At the revTPSS level, CaO3Pt (space group #63) shows a calculated band gap of 1.4 eV.

At the DD-RSH-CAM level, In2S3Si2Te3 (space group #8) shows a calculated band gap of 1.6 eV.

At the HSE06 level, AuBiF4 (space group #141) shows a calculated band gap of 3.5 eV.

According to rev-vdW-DF2, Br4Cu2KLi (space group #23) (+1% uniaxial deformation along [010], cell otherwise fixed) has a calculated band gap of 2.0 eV.

At the optPBE-vdW level, MgO (space group Fm-3m) (+2% uniaxial strain along [001], other dimensions held) shows a calculated band gap of 4.5 eV. Experiment gives unstrained MgO (Fm-3m) a band gap of 7.8 eV.

According to BEEF-vdW, RuRh3 (space group Cmmm) has a calculated band gap of 0.0 eV.

At the HSE06 level, zircon O4ScV (8 GPa) shows a calculated band gap of 4.3 eV. As measured, O4ScV (I41/amd) at ambient pressure has an optical gap of 3.49 eV (77 K, lowest band of the luminescence excitation spectrum).

According to rSCAN, Ag3NbSe2Te2 (space group #35) has a calculated band gap of 1.2 eV.

At the r2SCAN level, Hf2N2Se (space group #194) shows a calculated band gap of 0.9 eV.

At the WC level, ordered Si0.5Ge0.5 (space group #44) (0.5 GPa) shows a calculated band gap of 0.0 eV. In the lab, Si0.5Ge0.5 (alloy, amorphous) shows an optical gap of 1.45 eV (film, hydrogenated a-Si,Ge:H, about 50 at.% Ge, glow discharge, Tauc plot).

According to SG4, Bi2La3Se (space group #71) (in the La3Bi2Te lattice) has a calculated band gap of 0.0 eV.

According to TASK, SnSb2Te4 (space group R-3m) (-0.5% uniaxial strain along [1-100]) has a calculated band gap of 0.6 eV.